K5Eu2Si4O13F (P21/m): calculated and measured properties

### Volume
| source | value | notes |
|---|---|---|
| DFT-r2SCAN | 15.25 Å³/atom | calculated |
| expt. | 15.13 Å³/atom | 293 K, diffraction |